Calculated properties

AuMg4 (I4/mmm) / MS-B86bl / calculated bandgap energy: 0.0 eV
Ba4MgCd (P4/mmm) / HISS / cell volume per atom: 50 Å³ per atom
SrEuPt2Ge6 (Amm2) / HISS / N(E) within ~0.2 eV of E_F: 0.270 states/eV per atom / degree of spin polarisation around E_F: -1.49 % / largest single-site spin moment (m_max): 6.973 Bohr magnetons
Mg3BN3 (P63/mmc), (11-20) biaxial strain, ε = +0.5% / PET-OMat-S (machine-learned potential) / cell volume per atom: 13 Å³ per atom [experiment: unstrained Mg3BN3 (P63/mmc): volume 12.46 Å³/atom (diffraction)]
In5AlP4As2 (P3m1), +2.4% biaxial strain in the (0001) plane / PBEsol+SOC / calculated direct band gap: 0.217 eV
Ir3Ga2Al (P4/mmm) / DFT (PBEsol) / crystallographic density D_x: 15.08 g/cm³ / avg. NN distance r_NN: 2.603 angstrom / lattice parameter a: 3.009 angstrom / cell parameter along the c axis: 9.035 angstrom / Ir-site bond length averaged over the 8 nearest neighbours: 2.607 angstrom
Sn3PbS3Se (Pmmm) / PET-OMat-S (machine-learned potential) / maximum zone-centre phonon frequency ω_max of the modelled cell: 211.1 cm-1
MgCdSi2P4 (I-4) / PET-OMAD-S (machine-learned potential) / cell volume per atom: 21 Å³ per atom
NOBrF4 (I4cm), at 3 GPa / r2SCAN+D3(BJ) / cell volume per atom: 13 Å³ per atom
RePt2 (Cmcm) / DFT (r2SCAN) / crystallographic density D_x: 21.38 g/cm³ / avg. NN distance r_NN: 2.685 angstrom / lattice parameter a: 8.252 angstrom / unit cell dimension b: 4.789 angstrom / cell parameter along the c axis: 4.530 angstrom / Pt-site bond length averaged over the 12 nearest neighbours: 2.770 angstrom
SrAu2P (I-4m2) / PET-OMat-S (machine-learned potential) / cell volume per atom: 24 Å³ per atom
Be2Hg2STe3 (Pmm2) / DFT (PBEsol) / E_form: -0.2 eV atom⁻¹